DFT results

| Crystal | Symmetry | Case | Functional | Remark | Result | measured |
|---|---|---|---|---|---|---|
| RePTe | Pmn21 | - | r2SCAN+rVV10 | - | net magnetization 0.00 Bohr magnetons per atom | - |
| SrZnO2 | Cmcm | - | DFT-r2SCAN | - | computed EP at the smallest direct gap 0.00 eV | - |
| Pb3InS3Br | P3m1 | - | r2SCAN+rVV10 | - | net magnetization 0.00 Bohr magnetons per atom | - |
| ThMgGe | I4/mmm | - | DFT-r2SCAN | - | formation energy from the elements -0.64 eV per atom | - |
| B1 YAs | - | - | DFT-r2SCAN | - | minimum over directions of the r2SCAN phonon-limited resistivity ρ at 300 K 35.63 μΩ cm; resistivity anisotropy ρ_max/ρ_min (r2SCAN) 1; electrical resistivity due to phonon scattering at 77 K, calculated with Ziman's formula and the r2SCAN functional 4.55 μΩ cm; temperature coefficient of resistivity (TCR) due to electron-phonon scattering at 300 K, calculated with r2SCAN 0.37 % per K; Drude relaxation time at 300 K (r2SCAN) 46.3 fs; intraband plasma energy at the r2SCAN level 1.72 eV | - |
| YSe2 | P4/nmm | - | optB86b-vdW | - | mean atomic volume 22.6 Å3/atom | - |
| Li6HgBi | R-3m | - | r2SCAN+rVV10 | - | ρ_calc 5.26 g/cm^3; E_compound − E_competing phases 24 meV per atom; atomisation energy per atom 2.05 eV per atom; total DOS at the Fermi energy 0.27 per eV per atom | - |
| RbY(TeO3)2 | P21/c | - | DFT-HSE06 | - | computed Eg 4.75 eV | - |
| Ge2S3 | Cmcm | - | r2SCAN+rVV10 with independent particles and HSE06's gap, where absorption reaches 1 per μm | by direct transitions alone, 0.21 eV above the indirect gap | photon energy at α = 1 × 10⁴ cm⁻¹ 2.56 eV | - |
| KCuZrS3 | Cmcm | - | DFT-r2SCAN | - | optical permittivity ε_opt 7.25 | - |
| LaAc2Bi3Te2 | I4/mmm | - | DFT-r2SCAN | - | computed Eg 0.00 eV | - |
| Tl2MgCl2 | R-3m | - | r2SCAN, from the optical spectrum | - | conduction-electron plasma energy 4.93 eV | - |
| KGaAs | P-6m2 | - | r2SCAN, from the optical spectrum | - | conduction-electron plasma energy 4.64 eV | - |
| Rb2HgSnSe4 | I-42m | - | DFT-r2SCAN | - | ρ_calc 5.37 g/cm^3; E_compound − E_competing phases -9 meV per atom; atomisation energy per atom 2.79 eV per atom | - |
| claudetite II (As2O3) | P21/c | - | r2SCAN with independent particles and HSE06's gap, at long wavelengths | - | static birefringence Δn (IPA) 0.061; independent-particle refractive index in the long-wavelength limit 1.90 | size of the birefringence 0.14 (claudetite, greatest minus least index), refractive index 1.92 (claudetite) |
| Na3LuF6 | R3 | - | DFT-r2SCAN | - | optical permittivity ε_opt 1.92; frequency of the lowest Γ-point optical mode 133 1/cm; frequency of the highest optical mode at the Γ point (LO–TO splitting included) 476 1/cm | - |
| Pt2CuSi6 | I4/mmm | - | DFT-r2SCAN | - | formation energy from the elements -0.18 eV per atom | - |
| Li8Zr5S14 | C2/m | - | r2SCAN, of the electrons alone, at long wavelengths | - | optical refractive index 2.683; birefringence 0.502 | - |
| CuIn2S3Cl | R-3m | - | DFT-r2SCAN | - | net magnetization 0.00 Bohr magnetons per atom | - |
| CsZrSCl7 | P1 | - | DFT-HSE06 | - | computed min. direct gap 4.05 eV | - |
| Cs2HgSe2 | Pbam | - | DFT-HSE06 | - | computed min. direct gap 2.88 eV | optical gap 2.9 eV (powder, diffuse reflectance onset) |
| La3Ge2Br3 | P21/m | NSP calculation | r2SCAN+rVV10 | - | ρ_calc 5.49 g/cm^3; atomisation energy per atom 4.76 eV per atom; total DOS at the Fermi energy 0.317 per eV per atom | - |
| LiMgSb | Pnma | - | r2SCAN+rVV10 | - | mean atomic volume 23.5 Å3/atom | - |
| YCuTe2 | P63mc | - | HSE06+D3 | - | mean atomic volume 26.9 Å3/atom | - |
| NaBO2 | P21/c | - | DFT-HSE06 | - | computed min. direct gap 6.41 eV | - |
| Zr3Sn | I4/mmm | - | DFT-r2SCAN | - | formation energy from the elements -0.39 eV per atom | - |
| HfTiMoB2 | Amm2 | - | DFT-r2SCAN | - | ρ_calc 9.17 g/cm^3; E_compound − E_competing phases 102 meV per atom; atomisation energy per atom 6.44 eV per atom; total DOS at the Fermi energy 0.68 per eV per atom | - |
| NaCaYSe3 | Imm2 | - | r2SCAN+rVV10 | - | computed Eg 2.05 eV | - |
| BaAu2Si2 | I4/mmm | element: Au | PBEsol, harmonic | - | 1D u_rms (Au, 298 K, PBEsol) 0.097 Å | - |
| Na3SeF | Pm-3m | - | HSE06+D3 | - | computed min. direct gap 3.80 eV; ρ_calc 3.29 g/cm^3; E_compound − E_competing phases -11 meV per atom | - |
| Rb4HfS4 | I-42m | - | r2SCAN+rVV10 | - | mean atomic volume 42.6 Å3/atom | - |
| V-phase Sc2AlSi2 | - | - | DFT-r2SCAN | - | mean atomic volume 17.3 Å3/atom | - |